Computed values

Q: What does r2SCAN+U give for ZnMnO(PO₄) (No. 15)?
A: The electron mass (at 4° from [101]) is 0.77 m_e and the electron mass (along [10−1]) is 0.88 m_e.

Task: estimate the r2SCAN result for Ir₂NiGe (No. 69).
Answer: mean interband ε2 from 800 to 2500 nm 59

Task: estimate the r2SCAN result for CaZnF₄ (No. 14).
Answer: volume 12.4 Å³/atom
Experiment gives CaZnF4 (I41/a) a volume of 13.00 Å³/atom (diffraction).

Task: estimate the r2SCAN+rVV10 result for C₁₂H₂₆N₈O₁₀Pt (No. 2).
Answer: shear modulus 8.0 GPa, Young's modulus 20.6 GPa, Poisson ratio 0.30, density 2.10 g/cm³, hydrostatic bulk modulus 15.1 GPa and universal anisotropy index 2.4